Calculations on In3GaAl2Te6 in Cm with rev-vdW-DF2 yield a mean atomic volume of 33.3 A^3/atom.

Calculations on CoAgAl2 in Cmme with r2SCAN+rVV10 yield a mean atomic volume of 13.6 A^3/atom.

Calculations on Zr4CoPd in P4/mcc with r2SCAN+rVV10 yield a mean atomic volume of 19.0 A^3/atom.

Calculations on Fr2HgF2Cl2 in I4/mmm with hybrid DFT (HSE06) yield a mean atomic volume of 29.8 A^3/atom.

With MACE-MPA-0 (machine-learned potential), we obtain for Cu2SiTe3 in Cc a mean atomic volume of 26.8 A^3/atom.

With DFT (PBEsol), we obtain for NaCuC2 in P4/mmm a mean atomic volume of 16.9 A^3/atom.

Calculations on BaCuGa2 in Cmcm with MACE-MPA-0 (machine-learned potential) yield a mean atomic volume of 23.4 A^3/atom.

Calculations on Fr2Na3I5 in C2/m with DFT (PBEsol) yield a mean atomic volume of 43.0 A^3/atom.

With SevenNet-0 (machine-learned potential), we obtain for Fe5Ni in P-1 a mean atomic volume of 11.7 A^3/atom.

With MACE-MPA-0 (machine-learned potential), we obtain for BaAg3Sb2 in C2/m a mean atomic volume of 26.6 A^3/atom.

With PET-MAD-S 1.6 (machine-learned potential), we obtain for Ba3AgAu3In2 in Cm a mean atomic volume of 29.5 A^3/atom.

With PET-OMAD-S (machine-learned potential), we obtain for SrHSBr in P6_3mc a mean atomic volume of 27.1 A^3/atom.

Calculations on Ta2CrFe3 in R-3m with DFT (PBEsol) yield a mean atomic volume of 12.7 A^3/atom.

With PET-MAD-S 1.6 (machine-learned potential), we obtain for MgIrZn2 in I-4m2 a mean atomic volume of 14.4 A^3/atom.

Calculations on Mo2IrPt5 in Amm2 with DFT (PBEsol) yield a mean atomic volume of 14.9 A^3/atom.

With DFT (PBEsol), we obtain for Hf2TiCu4Si4 in Immm a mean atomic volume of 14.0 A^3/atom.

With PET-OMAD-S (machine-learned potential), we obtain for KHgS in C2/m a mean atomic volume of 27.4 A^3/atom.

With PET-OMat-S (machine-learned potential), we obtain for FePdNi3 in P-1 a mean atomic volume of 12.0 A^3/atom.

Calculations on Hf5ZrCu10 in I4mm with MACE-MPA-0 (machine-learned potential) yield a mean atomic volume of 15.7 A^3/atom.

With r2SCAN+rVV10, we obtain for Pd2Ni2AgIn5 in P3m1 a mean atomic volume of 18.3 A^3/atom.

Calculations on Zn3Cd3Sn5GeAs12 in P1 with DFT (r2SCAN) yield a mean atomic volume of 26.3 A^3/atom.

Calculations on In2ScAg3 in P4/mmm with MACE-MPA-0 (machine-learned potential) (remark: doubtful: it relaxed to a cell whose proportions differ from the given one's by over 8%) yield a mean atomic volume of 20.8 A^3/atom.

With DFT (r2SCAN), we obtain for CrMoPt6 in P-6m2 a mean atomic volume of 15.1 A^3/atom.

Calculations on Ba2SrNBi in P4/mmm with GAM yield a mean atomic volume of 34.7 A^3/atom.

With DFT (PBEsol), we obtain for NiBiO4 in I4_1md a mean atomic volume of 11.6 A^3/atom.

With Stillinger-Weber (force field), we obtain for Hg2ZnSTe2 in P3m1 a mean atomic volume of 28.8 A^3/atom.

Calculations on Ca2SnS4 in Pbam with DFT (PBEsol) yield a mean atomic volume of 22.2 A^3/atom.

With PET-OMAD-S+D3(BJ) (machine-learned potential), we obtain for Ga4TeSeS2 in Cm a mean atomic volume of 22.7 A^3/atom.

With DFT (PBEsol), we obtain for MgTaNi2 in P4/mmm a mean atomic volume of 14.6 A^3/atom.

Calculations on 2H-zinc monosulfide with Stillinger-Weber (force field) yield a mean atomic volume of 19.7 A^3/atom. As measured, it has a volume of 19.81 Å³/atom (diffraction).

With MACE-MPA-0 (machine-learned potential), we obtain for Pt4Ni3Pd3Cu2 in I4/mmm a mean atomic volume of 13.9 A^3/atom.

Calculations on Zr2TiAl in Fm-3m with DFT (PBEsol) yield a mean atomic volume of 19.2 A^3/atom.